First-principles data

In the lab, C6H12N2O8 (P-1) at ambient pressure shows a volume of 8.99 Å³/atom (120 K, diffraction). We ran r²SCAN+D3(BJ)-ATM on C6H12N2O8 (space group #2) (under 6 GPa pressure) and found that its cell volume per atom is 6.9 Å3/atom.
We ran r²SCAN+D3(BJ) on C6F8O4 (space group #2) and found that its cell volume per atom is 11.9 Å3/atom.
When La2V2Si3 (space group #12) is calculated with PBEsol, the cell volume per atom is 21.5 Å3/atom.
When WTi3O8 (space group Immm) (-2.4% biaxial strain in the (001) plane) is calculated with MACE-MPA-0 (machine-learned potential), the cell volume per atom is 10.8 Å3/atom.
When BaLaCuS3 (space group #63) is calculated with r²SCAN, the cell volume per atom is 25.2 Å3/atom.
Experiment gives YNbO4 (C2/c) at ambient pressure a volume of 12.22 Å³/atom (diffraction). We ran PBEsol on T-yttrium niobate (under 1.5 GPa pressure) and found that its cell volume per atom is 12.0 Å3/atom.
We ran SevenNet-0+D3(BJ) (machine-learned potential) on GaSeF (space group C2/m) and found that its cell volume per atom is 20.2 Å3/atom.
When Ta4RuFe3 (space group #123) is calculated with r²SCAN+rVV10, the cell volume per atom is 14.7 Å3/atom.
When Mn7Ni3 (space group #12) is calculated with PBEsol (remark: not the ground state; doubtful), the cell volume per atom is 10.6 Å3/atom.
In the lab, AgInSe2 (I-42d) shows a volume of 27.00 Å³/atom (diffraction). When AgInSe2 (space group Imma) is calculated with PET-MAD-S 1.6 (machine-learned potential), the cell volume per atom is 22.4 Å3/atom.
When LuCuP2 (space group #129) is calculated with HSE06, the cell volume per atom is 16.2 Å3/atom.
We ran BEEF-vdW on LaTiPt2Ge2 (space group P-3m1) and found that its cell volume per atom is 19.5 Å3/atom.
When Cs2ScAgCl6 (space group #225) is calculated with PET-MAD-S 1.6 (machine-learned potential), the cell volume per atom is 28.7 Å3/atom.
When W2VMoS8 (space group Imm2) is calculated with rev-vdW-DF2, the cell volume per atom is 17.6 Å3/atom.
We ran r²SCAN on Co4ZnGaN2 (space group #187) and found that its cell volume per atom is 10.0 Å3/atom.
We ran r²SCAN on MgAuP (space group #194) and found that its cell volume per atom is 18.2 Å3/atom.
When CsK2RhO2 (space group #139) (+2% (001) biaxial strain) is calculated with PBEsol, the cell volume per atom is 23.6 Å3/atom.
When CaGaF5 (space group #71) is calculated with PBEsol, the cell volume per atom is 14.6 Å3/atom.
When Cs2NiBrCl5 (space group #107) (+2.4% (001) biaxial strain) is calculated with PBEsol, the cell volume per atom is 29.6 Å3/atom.
We ran AM05 on Sn3Si2 (space group #74) and found that its cell volume per atom is 28.8 Å3/atom.
We ran N12 on Pb6SSe4Te (space group #156) (+2.4% (0001) biaxial strain) and found that its cell volume per atom is 30.0 Å3/atom.
We ran MACE-MPA-0 (machine-learned potential) on Ba3SrAu2O (space group C2/m) and found that its cell volume per atom is 33.3 Å3/atom.
Experimentally, Hf (P63/mmc) has a volume of 22.38 Å³/atom (diffraction). We ran PET-MAD-S 1.6 (machine-learned potential) on hcp hafnium (space group #194) and found that its cell volume per atom is 22.5 Å3/atom.
We ran PBEsol on TlNbF8 (space group Amm2) and found that its cell volume per atom is 13.7 Å3/atom.
We ran r²SCAN on Co2RuNi2Al5 (space group #99) and found that its cell volume per atom is 12.0 Å3/atom.
We ran PBEsol on ZnTiBr6 (space group #148) and found that its cell volume per atom is 25.4 Å3/atom.
Experimentally, unstrained NaC9H7O7 (P-1) has a volume of 10.08 Å³/atom (296 K, diffraction). We ran r²SCAN+D3(BJ) on NaC9H7O7 (space group #2) ([001] axis strained uniaxially by -1%) and found that its cell volume per atom is 9.6 Å3/atom.
We ran PET-OMAD-S (machine-learned potential) on NbVMo4 (space group #11) (+1.2% (001) biaxial strain) and found that its cell volume per atom is 15.4 Å3/atom.
We ran HSE06 on tungsten digermanide (WGe2) (space group #139) (+2.4% (001) biaxial strain) and found that its cell volume per atom is 15.5 Å3/atom.
We ran MS0 on NbVBr6 (space group #225) and found that its cell volume per atom is 35.1 Å3/atom.
When SrInGaO4 (space group #74) is calculated with HSE06, the cell volume per atom is 13.8 Å3/atom.
As measured, VO (Fm-3m) has a volume of 8.57 Å³/atom (diffraction). We ran revTPSS on VO (space group R-3m) (started as C2/m) and found that its cell volume per atom is 8.8 Å3/atom.